DFT results

GW (G₀W₀@PBEsol) predicts that Al3GaP4 [P-43m] (+1.6% biaxial (111) strain at constant perpendicular cell length) has a computed bandgap energy of 2.16 eV.

PBEsol predicts that BaSrZr2O6 [Amm2] has a formation energy of -3.35 eV/atom.

PBE+U gives Eu2CoIn8 [P4/mmm] a formation energy of -0.26 eV/atom.

PBEsol predicts that CoIrNi2Si8 [R-3m] (+1% uniaxial strain parallel to [0001]) has a computed bandgap energy of 0.00 eV.

PBE predicts that ZrTa2Nb3N6 [C2/m] (under 4 GPa) has a longest Ta–neighbour distance in the first coordination sphere of 2.190 Å and a volumetric strain of -1.451 %.

PBEsol gives spinel CdCr2S4 (in the ferromagnetic phase) a largest single-site spin moment (m_max) of 2.659 Bohr magnetons. As measured, CdCr2S4 (normal cubic spinel, Fd-3m) has an ordered moment of 3 μB (single crystal, for Cr, 2 K, SQUID magnetometry).

HSEsol predicts that K2NiF4-type Sr2MnO4 has a net spin moment of 0.00 Bohr magnetons per atom.

PBEsol gives Cu2CoSn [Fm-3m] (at 4 GPa) an electronic density of states near the Fermi level (within about 0.2 eV) of 0.759 states/eV per atom, a Fermi-surface average of vF of 4.059 10⁵ m/s, a spin polarization near the Fermi level of -37.30 % and a largest single-site spin moment (m_max) of 0.714 Bohr magnetons.

PBE+D3(BJ) gives Ti2VSnSe8 [P-3m1] (-2.4% biaxial strain in the (0001) plane) a strain component in the direction normal to (0001) of 1.658 %.

PBEsol predicts that Rb2AgInF6 [Fm-3m] has a computed minimum direct energy gap of 1.603 eV.

HSE06@PBE predicts that InGaAl2Sb4 [Cm] (+1% uniaxial strain parallel to [001]) has a computed bandgap energy of 1.03 eV.

vdW-DF2 gives TiHf2NbO8 [Cmm2] (applied [001]–[100] shear of +3%) (remark: doubtful) an electronic density of states near the Fermi level (within about 0.4 eV) of 0.319 states/eV per atom and a spin polarization near the Fermi level of 56.27 %.

PBE gives a two-dimensional crystal of PbSe (remark: doubtful) an electron affinity χ of 4.50 eV.

PBEsol gives La4ZnAs4O [P-43m] (-3% biaxial strain in the (001) plane) a density ρ of 6.590 g/cm3, an average nearest-neighbor distance ⟨dNN⟩ of 2.400 Å, a shortest bond length from La to its first coordination sphere of 2.368 Å, a longest La–neighbour distance in the first coordination sphere of 2.368 Å and a strain component in the direction normal to (001) of 2.594 %.

HSE06 gives half-Heusler HfNiSi (-2.25% biaxial (001) strain at constant perpendicular cell length) a computed minimum direct energy gap of 1.495 eV.

SevenNet-0 (machine-learned potential) gives MgCo2O3 [Imm2] (remark: not the ground state) a bulk modulus B0 of 108 GPa.

PET-MAD-S 1.6 (machine-learned potential) gives MgHgSeTe [Pmm2] a formation energy of -0.73 eV/atom.

PBE gives Sr2NBr [R-3m] a formation energy of -1.33 eV/atom.

PBEsol gives ScAl7N8 [Cm] (applied [100]–[001] shear of +1.5%) an average nearest-neighbor distance ⟨dNN⟩ of 1.898 Å, a shortest bond length from Sc to its first coordination sphere of 2.036 Å and a longest Sc–neighbour distance in the first coordination sphere of 2.065 Å.

PBEsol predicts that NbZr2O6 [I4/mmm] has a formation energy of -3.13 eV/atom.

PBE0 predicts that In2AlP2As [P3m1] has a computed minimum direct energy gap of 2.067 eV.

LDA gives MgGeN2 [P3m1] (+1.5% uniaxial strain parallel to [0001]) a computed minimum direct energy gap of 0.356 eV. Measurements on MgGeN2 (Pna21) find a band gap of 4.28 eV (film, optical transmittance).

r2SCAN gives Ga3Al3PAs5 [P3m1] a shear modulus (VRH average) of 47.16 GPa, a VRH Young's modulus of 117.7 GPa, a second-order elastic constant C11 of 149.6 GPa, a second-order elastic constant C12 of 47.13 GPa and a second-order elastic constant C13 of 37.18 GPa.

r2SCAN gives InGa2N3 [Imm2] a mean atomic volume of 12.6 A^3/atom.

PBE predicts that RuNi [R-3m] has a lattice parameter a of 2.620 Å, a unit-cell parameter c of 12.62 Å, a density ρ of 10.62 g/cm3, an average nearest-neighbor distance ⟨dNN⟩ of 2.590 Å, a shortest bond length from Ru to its first coordination sphere of 2.590 Å and a longest Ru–neighbour distance in the first coordination sphere of 2.620 Å.

PBEsol predicts that Pt3Cd3Sn2 [Pm] ((001)-plane biaxial strain: -1%) (remark: doubtful) has a strain energy per atom of 1.230 meV atom⁻¹.

r²SCAN+D3(BJ) predicts that Ga2AsSb [P-4m2] (on the lattice of In2AsSb) has a second-order elastic constant C44 of 29.89 GPa, a Poisson's ratio (Voigt–Reuss–Hill average) of 0.031, a longitudinal sound speed in the polycrystalline material of 3.580 km s⁻¹, a polycrystalline shear wave velocity of 2.491 km s⁻¹ and a ΘD (elastic) of 255.7 K.

PW91 gives LaScO3 [P3m1] a hole eff. mass (directional harmonic avg.) of 1.944 m_0.

GFN1-xTB (tight binding) gives NbSe2 [R3m] (under 8 GPa) an electronic density of states near the Fermi level (within about 0.2 eV) of 1.323 states/eV per atom and a Fermi-surface average of vF of 1.603 10⁵ m/s.

PET-OMat-S (machine-learned potential) gives CaSc2NbO6 [R32] (under 9 GPa) a mean atomic volume of 11.9 A^3/atom.

PBEsol predicts that TiN has a mean atomic volume of 9.3 A^3/atom. In the lab, it shows a volume of 9.51 Å³/atom (diffraction).

PBEsol predicts that InAlPAs [Pmm2] (applied [100]–[001] shear of +1.5%) has a computed minimum direct energy gap of 1.020 eV.